Calculations on PbNiC2O6 (R-3m) (at 7.5 GPa) with HSE06 (remark: doubtful) yield a reciprocal of the direction-averaged inverse hole effective mass of 1.526 m₀.
With rev-vdW-DF2, we obtain for C2HgN2Se2 (Cmce) a cell volume per atom of 21.7 Å^3/atom.
With PBEsol, we obtain for La4O3 (I4/mmm) a cell volume per atom of 19.1 Å^3/atom.
With HSE06, we obtain for cubic calcium metasilicate perovskite (-1.5% strain applied along the [001] axis) a theoretical energy gap of 5.91 eV.
Calculations on elpasolite Cs2KGaF6 (+2% strain applied along the [001] axis) with HSE06 yield a theoretical energy gap of 8.42 eV.
With HSE06, we obtain for LiLaTe2 (R-3m) (remark: without LO-TO splitting) a highest Γ-point phonon frequency of 201 1/cm.
Calculations on SrMoPO2 (P4/mmm) (at 8 GPa) with PBEsol yield a DOS near EF (about ±0.2 eV) of 0.300 states/eV per atom.
Calculations on GeRuSi (Pnma) with HSE06 yield a theoretical energy gap of 0.00 eV.
Calculations on Hf4RuAg3 (P4/mmm) with PBEsol yield a cell volume per atom of 18.3 Å^3/atom.
Calculations on neptunium disilicide (C2/c) with SCAN+rVV10 yield a DOS near EF (about ±0.4 eV) of 1.788 states/eV per atom and a largest local spin magnetic moment μ_spin of 3.903 Bohr magnetons.
With MACE-MPA-0 (machine-learned potential), we obtain for potassium uranate (I4/mmm) (+1% equibiaxial strain in (100)) a strain energy of 1.449 meV/atom and an average in-plane stress (σxx + σyy)/2 (tensile > 0) of 1.222 GPa.
With LDA, we obtain for Ca2OF2 (P-3m1) (remark: without LO-TO splitting) a highest Γ-point phonon frequency of 416 1/cm.
With LDA, we obtain for YSi2 (C2/m) a B0 of 102 GPa.
Calculations on CuAg5 (Cmmm) (+3% equibiaxial strain in (001)) with r2SCAN yield a lattice parameter along the a axis of 4.148 Å, a b-axis lattice constant of 12.41 Å, a length of lattice vector c of 3.854 Å, a ρ of 10.09 g/cm³, a mean nearest-neighbor separation of 2.792 Å and a minimum first-shell coordination distance d_min of Cu of 2.771 Å.
Calculations on Ta2Fe3Al (P4/mmm) with optB88-vdW yield a magnetic moment per atom of 0.16 μB/atom.
With r2SCAN, we obtain for ilmenite-type calcium stannate (ε_biax = -4.5% in the (0001) plane, all other strains zero) a strain energy of 73.45 meV/atom and an average in-plane stress (σxx + σyy)/2 (tensile > 0) of -20.80 GPa.
With rVV10, we obtain for MnPt2Al (Cmmm) (+2% equibiaxial strain in (010)) (remark: not the ground state) a DOS near EF (about ±0.2 eV) of 0.522 states/eV per atom, a mean Fermi velocity ⟨vF⟩ of 4.317 10⁵ m/s, a DOS spin polarization near EF of -6.12 %, a largest local spin magnetic moment μ_spin of 3.824 Bohr magnetons, a M_orb for the most magnetic atomic species of 0.053 Bohr magnetons and a strain energy of 6.161 meV/atom.
Calculations on NiSbSn (R-3m) with PET-OMat-S (machine-learned potential) yield a cell volume per atom of 21.3 Å^3/atom.
With HSE06, we obtain for C3H9Br2IS (C2/c) (remark: doubtful: two programs disagree under PBEsol) a b-axis lattice constant of 10.12 Å. Experiment gives C3H9Br2IS (C2/c) a = 15.057, b = 9.757, c = 14.982 Å (single crystal, 293 K, single-crystal X-ray diffraction, on the paper's own axes).
With r2SCAN+D3(BJ), we obtain for WTaS4 (P-6m2) a lowest zone-center optical phonon frequency (negative if imaginary) of 23.11 1/cm.
With r2SCAN-L, we obtain for Ti2PtSe6 (C2/m) a DOS near EF (about ±0.2 eV) of 0.119 states/eV per atom.
With HSE06, we obtain for Ir3Zn4 (R-3m) a formation enthalpy of -0.08 eV per atom.
With HSE06+D3(BJ), we obtain for C22H10Cl4N2 (P-1) a cell volume per atom of 12.3 Å^3/atom. Experiment gives it a volume of 12.57 Å³/atom (174 K, diffraction).
With HISS, we obtain for V3Se (I-42m) (+4.5% [001] uniaxial strain, lateral dimensions fixed) a DOS near EF (about ±0.4 eV) of 0.451 states/eV per atom.
Calculations on RhCo2Pt2Al5 (P4/mmm) with PBEsol yield a lowest zone-center optical phonon frequency (negative if imaginary) of 47.65 1/cm.
Calculations on MgVF6 (P4/mmm) (P4/mmm order with 67% unlike pairs) with LDA yield a magnetic moment per atom of 0.12 μB/atom.
Calculations on FeCoNi6B4 (Amm2) with r2SCAN yield a lattice parameter along the a axis of 4.172 Å, a b-axis lattice constant of 7.119 Å, a length of lattice vector c of 6.989 Å, a ρ of 8.162 g/cm³, a mean nearest-neighbor separation of 2.097 Å and a minimum first-shell coordination distance d_min of B of 2.035 Å.
Calculations on Sr4CoAg3 (R-3m) with PBEsol (remark: not the ground state) yield a formation enthalpy of 0.03 eV per atom.
With OFR2, we obtain for HfZrWSe6 (P312) a theoretical energy gap of 0.00 eV.
Calculations on Hg2Be4SeTe5 (P3m1) with HSE06 yield a formation enthalpy of -0.36 eV per atom.
Calculations on Sc2ZrPd (P4/mmm) (+0.5% equibiaxial strain in (001)) with PET-OMAD-S (machine-learned potential) yield a strain energy of 0.298 meV/atom and an average in-plane stress (σxx + σyy)/2 (tensile > 0) of 0.394 GPa.
With r2SCAN, we obtain for HgZn5 (P-62m) a cell volume per atom of 15.9 Å^3/atom.